First-principles data

compound & space group & case & method & calculated band gap [eV] & experiment \\
\hline
tetragonal ordered Mg$_{0.5}$Zn$_{0.5}$O & P4/mmm & -0.75% biaxial strain in the (100) plane & DFT-PBE & 1.5 & Mg0.5Zn0.5O (alloy, P63mc): band gap 4.5 eV (film) \\
orthorhombic MoO$_9$W$_2$ & Cmmm & -3% biaxial strain in the (100) plane & DFT-PBEsol & 0.3 & - \\
cubic BaSnO3 & Pm-3m & started as R3m & HSE06@PBE & 2.5 & band gap 3.0 eV \\
orthorhombic HfNTi & Cmmm & +3.6% uniaxial strain along [001] & DFT-PBE & 0.0 & - \\